Simulation summary

With r2SCAN, we obtain for the point defect Te_Y⁰ (next to 3 Ge and 3 Te) in rhombohedral GaY8Ge3Te4 [R-3m] (32-atom host supercell) a mean radial shift ⟨Δr⟩ of the defect's first neighbours (negative if inward) of 0.075 Å and a max. displacement of host atoms of 0.202 Å.
With PET-OMAD-S (machine-learned potential), we obtain for Rh2Ag3AuZn6 [I4mm] a bulk elastic modulus of 127 GPa.
Calculations on the point defect Zr_La (site 1 of 2) in orthorhombic Sn4La3Ca3 [Amm2] (substituted fraction x = 1/9) with PET-OMAD-S (machine-learned potential) yield a substitution energy of 1.15 eV.
With r2SCAN, we obtain for a (111)-oriented cubic RhCa2 surface [Fm-3m] (11.8 Å thick film) an electronic DOS in a window of about ±0.2 eV centered on the Fermi energy of 0.853 states/eV per atom.
Calculations on Br substituting for Se (site 1 of 6) in Cd2Zn2Se3Te [Cm] (1 in 12) with LDA (remark: doubtful: it includes the strain energy of another functional's geometry) yield a substitution energy of 0.66 eV.
With r2SCAN, we obtain for the point defect Li_Zn in rhombohedral ZnCa [R-3m] (substituted fraction x = 1/14) an a of 4.377 Å, a unit cell dimension c of 21.08 Å, an average bond length at the dopant site (3 nearest neighbors) of 2.579 Å and a per-atom volume change ΔV/V_0 of 0.681 %.
Calculations on tetragonal HfSiTe [P4/nmm] with PBEsol yield a cell volume per atom of 20.9 Å^3/atom. As measured, it has a volume of 21.84 Å³/atom (diffraction).
Calculations on the (100) surface of stannite Cu2HgSiTe4 [I-42m] (12.2 Å film) with LDA yield an IP of 4.57 eV.
Calculations on a neutral Al vacancy (site 1 of 7) in GaAl7N7As [Pm] (32-atom cell, from the pure elements) with PET-OMat-S (machine-learned potential) yield a formation enthalpy of 6.57 eV.
Calculations on a (100)-oriented orthorhombic AlInSr3Si2 surface [Imm2] (8.5 Å thick film) with r2SCAN yield an electronic DOS in a window of about ±0.2 eV centered on the Fermi energy of 0.447 states/eV per atom.
With HSE12s, we obtain for a (010)-oriented monoclinic VNb5 surface [C2/m] (6.8 Å thick film) a workfunction of 4.72 eV.
Calculations on trigonal InGeGaTe3 [P3m1] with r2SCAN-L yield an electronic DOS in a window of about ±0.4 eV centered on the Fermi energy of 0.385 states/eV per atom.
Calculations on a neutral Al-on-Mo antisite (next to 9 Al and 3 Co) in Mo2CoAl9 [P1] (36-atom cell) with BEEF-vdW yield an electronic DOS in a window of about ±0.4 eV centered on the Fermi energy of 0.418 states/eV per atom, a spin polarization near the Fermi level of -10.35 %, a net magnetic moment of the simulation cell (spin only) of 2.377 μB and a largest local spin magnetic moment μ_spin of 0.565 μB.
With PBEsol, we obtain for a (100)-oriented tetragonal ULi3O4 surface [I4/mmm] (4.4 Å thick film) a nearest-neighbor distance averaged over all atoms of 2.012 Å, a slab thickness d between the centres of the outermost atoms of 2.540 Å and a min. internuclear distance of 1.965 Å.
Calculations on a neutral Cu-on-Zr antisite in ZrCuGaGe [P4/nmm] (32-atom cell, from the pure elements) with MACE-MPA-0 (machine-learned potential) yield a formation enthalpy of 2.84 eV.
Calculations on a (001)-oriented orthorhombic InSc2N surface [Cmcm] (11.2 Å thick film) with AM05 yield a workfunction of 3.03 eV.
With TASK, we obtain for the point defect Co_Pt in orthorhombic PtNbSi [Pnma] (substituted fraction x = 1/8) an electronic DOS in a window of about ±0.4 eV centered on the Fermi energy of 0.494 states/eV per atom.
With PBEsol, we obtain for tetragonal Al2Ag2Ba [P4/nmm] an elastic modulus C33 of 66.36 GPa, an elastic modulus C44 of 19.52 GPa, a Poisson's ratio (Hill) of 0.384, a longitudinal sound velocity v_l (polycrystalline) of 3.628 km s⁻¹, a polycrystalline shear wave velocity of 1.577 km s⁻¹ and an elastic-constant Debye temperature T_D of 186.9 K.
Calculations on cubic Ni2FeO4 [Fd-3m] with PBEsol (remark: doubtful) yield an electronic DOS in a window of about ±0.4 eV centered on the Fermi energy of 0.761 states/eV per atom, a largest local spin magnetic moment μ_spin of 0.001 μB and a spin polarization near the Fermi level of 12.77 %.
With PBEsol, we obtain for a (0001)-oriented rhombohedral Co3Mn surface [R-3m] (3.9 Å thick film) (remark: doubtful: the cells may be in different spin or electronic states, so their differences needn't come from the stated change) a largest local spin magnetic moment μ_spin of 3.472 μB.
With HSE06, we obtain for the (110) surface of Ag3CuAl3 [I4mm] (6.3 Å film) (remark: doubtful: it includes the strain energy of another functional's geometry) a surface energy of 0.93 J m⁻².
Calculations on the point defect Cl_S (site 2 of 7) in triclinic SnPt3SeS7 [P1] (substituted fraction x = 1/28) with HSE06+D3(BJ) yield a calculated maximum gap around the Fermi energy of 1.233 eV and a calculated highest occupied to lowest unoccupied eigenvalue gap of 0.000 eV.
Calculations on the point defect Al_Fe⁰ in cubic AlFe4W [F-43m] (24 atoms per supercell, pure elements as reference) with r2SCAN yield a formation enthalpy of -0.42 eV.
With HSE06, we obtain for the point defect Pt_Co in cubic CoU [I2_13] (substituted fraction x = 1/16) (remark: doubtful: it includes the strain energy of another functional's geometry) a substitution energy of -0.74 eV.
With r2SCAN+rVV10+SOC, we obtain for the point defect B_i⁰ in tetragonal PtRhMo2 [P4/mmm] (32 atoms per supercell, pure elements as reference) a formation enthalpy of 0.77 eV.
Calculations on the point defect Se_i⁰ in rhombohedral SnSSe [R3m] (24 atoms per supercell, pure elements as reference) with PBEsol yield a formation enthalpy of 0.94 eV.
With HSE06, we obtain for tetragonal GaHg2NaO4 [I-42m] an electron effective mass of 0.20 mₑ.
Calculations on a neutral Cu interstitial in Zn3Se2Te [P3m1] (24-atom cell) with revTPSS (remark: doubtful) yield a net magnetic moment of the simulation cell (spin only) of 0.003 μB and a largest local spin magnetic moment μ_spin of 0.000 μB.
With PET-OMat-S (machine-learned potential), we obtain for the point defect V_Te⁰ (site 4 of 6) in monoclinic CsSiTe3 [Cc] (40 atoms per supercell, pure elements as reference) a formation enthalpy of 1.20 eV.
Calculations on monoclinic Y4As2SbBi [P2/m] with r2SCAN yield an average distance from Y to its 6 nearest neighbors of 3.023 Å.
Calculations on the (010) surface of monoclinic wolframite-type CuWO4 [P2/c] (16.6 Å film) with r2SCAN (remark: not the ground state) yield an IP of 7.67 eV.
Calculations on a (100)-oriented tetragonal Ta2TiGe2 surface [P4/mbm] (10.1 Å thick film) with r2SCAN yield a calculated bandgap of 0.00 eV.